Computed values

| Compound | Symmetry | Case | Theory | Remark | Highest optical phonon frequency at Γ [cm⁻¹] | experimental value |
|---|---|---|---|---|---|---|
| InAlO3 | C2/m, #12 | - | SevenNet-0 (machine-learned potential) | without LO-TO splitting | 743 | - |
| ordered Mg0.5Zn0.5O | P3m1, #156 | - | DFT (LDA) | without LO-TO splitting | 560 | - |
| cubic CdTe | - | - | PET-OMat-S (machine-learned potential) | without LO-TO splitting | 129 | highest zone-centre phonon 141 cm⁻¹ (Raman scattering) |
| K2TaSbO6 | P4/mmm, #123 | - | MACE-MPA-0 (machine-learned potential) | without LO-TO splitting | 771 | - |
| BaBeTe2 | R-3m, #166 | - | MACE-MPA-0 (machine-learned potential) | without LO-TO splitting | 204 | - |
| Na3CuI4 | R-3m | - | PET-OMat-S (machine-learned potential) | without LO-TO splitting | 179 | - |
| NaCrSe2 | R-3m, #166 | - | DFT (LDA) | without LO-TO splitting | 267 | - |
| ordered CdS0.5Te0.5 | P3m1, #156 | - | revPBE+D3 | without LO-TO splitting | 260 | - |
| β-H2CdO2 | - | ε_[0001] = -1%, uniaxial | MACE-MPA-0+D3(BJ) (machine-learned potential) | without LO-TO splitting | 3714 | unstrained H2CdO2 (P-3m1): highest zone-centre phonon 3607 cm⁻¹ (powder, infrared absorption) |
| ordered ReS0.75Te1.25 | P3m1, #156 | - | rVV10 | without LO-TO splitting | 349 | - |
| Ni3SSe2 | Cmcm, #63 | - | MACE-MPA-0 (machine-learned potential) | without LO-TO splitting | 327 | - |
| ordered AlAs0.5Sb0.5 | R3m, #160 | - | SevenNet-0 (machine-learned potential) | without LO-TO splitting | 314 | - |
| Mg3ZnO4 | P4/mmm | at 5 GPa | MACE-MPA-0+D3(BJ) (machine-learned potential) | without LO-TO splitting | 587 | - |
| ordered ZnSe0.5Te0.5 | P2, #3 | - | DFT-PBEsol | without LO-TO splitting | 227 | - |
| tetragonal TiH2 | - | +1% (110) biaxial strain | DFT-PBEsol | without LO-TO splitting | 1363 | - |
| Cu3Au-type PtNi3 | - | - | DFT-PBE | without LO-TO splitting | 246 | - |
| zinc-blende AlP | - | ε_[110] = -4.5%, uniaxial | DFT-PBEsol | without LO-TO splitting | 453 | unstrained AlP (zincblende, F-43m): zone-centre TO phonon 54.5 meV |
| InTe | - | ultrathin sheet, strained +2% along both in-plane axes | PW91 | without LO-TO splitting | 191 | - |
| Sr2ZrVO6 | P4/mmm, #123 | - | PET-OMat-S (machine-learned potential) | without LO-TO splitting | 803 | - |
| Mg2YVO6 | Cc, #9 | - | PET-OMat-S (machine-learned potential) | without LO-TO splitting | 803 | - |
| RuCo4Cu | C2/m, #12 | - | MACE-MPA-0 (machine-learned potential) | without LO-TO splitting | 235 | - |
| ZrS2 | - | ultrathin sheet, strained +1.5% along both in-plane axes | GFN1-xTB (tight binding) | without LO-TO splitting | 271 | - |
| SiTi | Fm-3m | -1.5% biaxial strain in the (001) plane | DFT (LDA) | without LO-TO splitting | 447 | - |
| Mg2AlGa3O8 | R-3m, #166 | - | SevenNet-l3i5 (machine-learned potential) | without LO-TO splitting | 662 | - |